First-principles data

Compound, Space group, System, Functional, Result, experiment
Y12Cu11WO28, P1, -, r²SCAN+U, mass density 5.31 g/cc; energy relative to the most stable decomposition products 39 meV/atom, -
SrMgFe2, Immm, -, DFT-r2SCAN, ΔHf 0.2 eV/atom, -
In5BiSe, P321, -, r²SCAN+rVV10, net magnetization 0.0 μB/atom, -
Ti2Co2NiCuIn2, P4/nmm, -, DFT-PBEsol, mass density 8.47 g/cc; energy relative to the most stable decomposition products 21 meV/atom; electronic DOS g(EF) 0.60 per eV per atom, -
In2Ge2Te (118) surface, I41/amd, -, r²SCAN+rVV10, γ_surf 0.6 J m-2, -
Cu2Mn3Te4, Pbcn, -, DFT-r2SCAN, net magnetization 0.0 μB/atom, -
YCr2SiC, Cmcm, "double counting: fixed, bands: pbesol, kelvin: 600", "PBEsol+DMFT at 600 K with a fixed double counting, paramagnetic", paramagnetic DMFT band gap 0.0 eV; mass enhancement m*/m from DFT+DMFT 1.60; Sommerfeld constant per formula unit calculated within DMFT 17.6 mJ/(mol K²); maximum persistent local magnetic moment along one axis in the paramagnetic state (DMFT) 0.70 μB; highest DMFT-calculated instantaneous local moment along the quantization axis 2.12 μB, -
CrVF7, C2, -, r²SCAN+U+rVV10, net magnetization 0.0 μB/atom, -
Ca2NiMoO6, P21/c, -, DFT-r2SCAN, highest magnetic moment on any atom 1.62 μB; magnetisation μ0M 0.00 T; ferromagnetic stabilization energy relative to the lowest competing magnetic order -29 meV per magnetic atom, -
LuRuH6, F-43m, -, "a learned potential, on a structure that the potential relaxed and DFT didn't", "mean atomic volume of the structure optimised with a machine-learned potential and not with DFT 9.49 Å^3/atom; ΔEf with both energy and relaxation from an ML potential instead of DFT -0.129 eV/atom; ΔE_MLIP vs. competing phases (MLIP-relaxed, not DFT-relaxed) 222 meV/atom", -
Al2V3O6, Fddd, -, r²SCAN+U, computed direct band gap 2.24 eV, -
MoFeC, Fdd2, -, DFT-r2SCAN, ΔHf 0.1 eV/atom, -
Cu4WSe5, P-1, -, r²SCAN+rVV10, mass density 6.45 g/cc; energy relative to the most stable decomposition products 35 meV/atom; E_coh 4.12 eV/atom; electronic DOS g(EF) 0.04 per eV per atom, -
BaCaGeTe4, I-4, -, r²SCAN+rVV10, mass density 4.98 g/cc; energy relative to the most stable decomposition products 117 meV/atom; E_coh 3.74 eV/atom, -
Ti4CuO2, Cmcm, -, DFT-r2SCAN, mass density 5.69 g/cc; energy relative to the most stable decomposition products 50 meV/atom; E_coh 5.71 eV/atom; electronic DOS g(EF) 0.55 per eV per atom, -
ScCo2H, C2/m, -, DFT-r2SCAN, atomic volume 11 Å^3/atom, -
AcAgCdSb2 (01-12) surface, P3m1, -, r²SCAN+rVV10, γ_surf 0.6 J m-2, -
tetragonal spinel nickel chromite, -, -, r²SCAN+U, atomic volume 10 Å^3/atom, volume 10.07 Å³/atom (diffraction)
K2ReCl2F4, R-3, -, DFT-r2SCAN, mass density 3.83 g/cc; energy relative to the most stable decomposition products 39 meV/atom; E_coh 4.04 eV/atom, -
Cu3Co4O7, P-3m1, -, r²SCAN+U, atomic volume 10 Å^3/atom, -
RuOs2O6, Pnnm, -, "PBEsol+DMFT at 600 K, paramagnetic", mass enhancement m*/m from DFT+DMFT 1.07; Sommerfeld constant per formula unit calculated within DMFT 22.3 mJ/(mol K²); highest DMFT-calculated instantaneous local moment along the quantization axis 1.41 μB; maximum persistent local magnetic moment along one axis in the paramagnetic state (DMFT) 0.23 μB; paramagnetic DMFT band gap 0.0 eV, -
NaZnSb, P4/nmm, -, r²SCAN+rVV10, rigidity modulus 16 GPa; modulus of elasticity in tension 42 GPa, -
α-arsenic(III) telluride, -, -, DFT-HSE06, computed band gap Eg 0.7 eV, band gap 1.0 eV (298 K)
beta-SrBr2, Fm-3m, -, SCAN, mass density 4.13 g/cc, SrBr2 (P4/n): density 4216 kg/m³ (297 K)
Ba2SrFeN3, C2/m, -, DFT-r2SCAN, mass density 5.85 g/cc; energy relative to the most stable decomposition products 190 meV/atom; E_coh 4.13 eV/atom, -
BaZn4, I4/mmm, -, "the learned potential PET-MAD, at its own relaxed structure and not DFT's", MLIP-relaxed volume 21.68 Å^3/atom; formation energy from a machine learning potential at its own optimized geometries -0.224 eV/atom; MLIP energy above competing phases (MLIP-relaxed structures) 42 meV/atom, -
CoBi3, P2/c, -, r²SCAN+rVV10, net magnetization 0.4 μB/atom, -
Cu2FeGa3O7, R3m, -, r²SCAN+U+rVV10, "energy lowering from the most stable collinear to a spiral spin structure 22.9 meV per magnetic atom; spin-spiral twist rate q 391 ° per nm; spin-spiral period 9 Å; spin-spiral turn angle between the closest neighbors that turn, measured from collinear alignment 60 °", -
AgCu2AsO4, Cc, -, r²SCAN+rVV10, net magnetization 0.0 μB/atom, -
InVO4, Pban, -, DFT-HSE06, computed band gap Eg 2.4 eV, -
RhB, I41md, -, DFT-r2SCAN, net magnetization 0.0 μB/atom, -
Hf2GeO2, P-1, -, DFT-r2SCAN, mass density 10.54 g/cc; energy relative to the most stable decomposition products 73 meV/atom; E_coh 6.94 eV/atom; electronic DOS g(EF) 0.13 per eV per atom, -